DFT results

formula	space group	system	experiment	method	computed energy gap [eV]
Na3H2F	I4/mmm	-	-	evGW0@r²SCAN	7.42
Ta2W7	P-3m1	-	-	HSE06 hybrid DFT	0.00
CdO2	Pa-3	constrained to the MgO2 lattice	-	DD-r²SCANH	4.80
MgScCu4	F-43m	constrained to the MgYCu4 lattice	-	HSE06 hybrid DFT	0.00
ordered Sc0.75Al0.25N	I4/mmm	-	-	HSEsol	1.31
MgTaCo2	P4/mmm	biaxially strained by +1.6% in the (001) plane, cell otherwise fixed	-	DFT (PBEsol)	0.00
Sb2Se3	P-3m1	-	Sb2Se3 (phase not stated): band gap = 1.2 eV (direct, approximate)	r²SCAN+D3(BJ)	0.28
Al3GaP3As	Pmm2	-	-	HSE06 hybrid DFT	2.07
Ba2Mg2Se3S	Pmm2	-	-	HSE06 hybrid DFT	2.89
Ba2LaTaO6	R-3	+2.4% uniaxial strain along [1-100], other dimensions held	-	ωB97X	10.11
Ba2IrZnN	P4/mmm	uniaxially strained by +1% along [110]	-	r2SCAN meta-GGA	0.00
RbCaCO3F	P-6m2	constrained to the RbSrCO3F lattice	-	r2SCAN meta-GGA	4.65
Mg4P6As12S	I-43m	-	-	HSE06 hybrid DFT	1.04
Y3GaN	Pm-3m	uniaxially strained by -0.8% along [001]	-	HSE06 hybrid DFT	0.00
ordered CdS0.4Se0.6	R3m	-	-	PBEsol0+SOC	1.99
ZrSi2CGe2	Imm2	biaxially strained by +3% in the (100) plane, cell otherwise fixed	-	HISS	0.00
BaLu2Se4	Fd-3m	-	-	AM05	2.13
RuAuO3	Pmmm	-	-	HSE06 hybrid DFT	0.00
InGa3TlSb5	R3m	-	-	HSE06 hybrid DFT	0.00
Cd3Sn2Se4Te	R3m	constrained to the Pb3Sn2Se4Te lattice	-	HSE06 hybrid DFT	0.75
ScZnGa5	P4/mmm	constrained to the YZnGa5 lattice	-	HISS	0.00
ordered Zr0.5Ti0.5O2	C2	under biaxial strain of +1.5% in the (001) plane	unstrained Zr0.5Ti0.5O2 (alloy, Pbcn): band gap = 3.65 eV (diffuse reflectance at room temperature)	HSE06 hybrid DFT	4.26
ScSb3Se6	R3m	-	-	mBEEF	0.62
Mg2Sc2Pt3	R-3m	-	-	HSE06 hybrid DFT	0.00
RbLaIn2Cl6	R3	under biaxial strain of -0.8% in the (10-10) plane	-	r²SCANh	4.47
Ga3Ge	Fm-3m	-	-	HSE06 hybrid DFT	0.00
BaAuO2	C2/m	-	-	HSE06 hybrid DFT	2.72
Ti3ZrC2As2	P3m1	-	-	rSCAN	0.00
GaTe	R3m	constrained to the GaSe lattice	unstrained GaTe (layered, C2/m): band gap = 1.8 eV (0 K)	HSE06+D3(BJ)	0.57
Mg2Hg2SeTe3	P-4m2	-	-	r²SCAN+rVV10	0.89
La6SnSiC2	Fm-3m	-	-	HISS	0.00
CsAuMgTe2	Cmme	under biaxial strain of -1.5% in the (010) plane	-	RS-DDH	3.31